Computed values

At the DFT-PBE level, InGaAl2Sb4 (space group Pm) shows a volume of 31.7 Å³ per atom. At the MACE-MPA-0 (machine-learned potential) level, InAl3O6 (space group R3) (+1.6% (0001) biaxial strain) shows a volume of 9.9 Å³ per atom. According to DFT-PBEsol, In4O4SSe (space group Pmmm) (-1% biaxial strain in the (001) plane) has a volume of 17.2 Å³ per atom. According to PET-MAD-S 1.6 (machine-learned potential), Zn8S5Se3 (space group P3m1) has a volume of 20.7 Å³ per atom. Experimentally, unstrained TiO2 (P42/mnm) has a volume of 10.38 Å³/atom (diffraction). At the DFT (r2SCAN) level, titanium dioxide (space group P3221) ([1-100] axis strained uniaxially by -1.6%) shows a volume of 19.7 Å³ per atom. According to DFT-PBEsol, Cu2NiAl (space group Fm-3m) (at 6 GPa) has a volume of 11.3 Å³ per atom. At the revPBE level, CaGa2P2 (space group P63/mmc) (+2.4% (0001) biaxial strain) shows a volume of 23.0 Å³ per atom. According to PBE+D3(BJ), Janus SnSSe (space group P3m1) (-0.8% (0001) biaxial strain) has a volume of 23.8 Å³ per atom.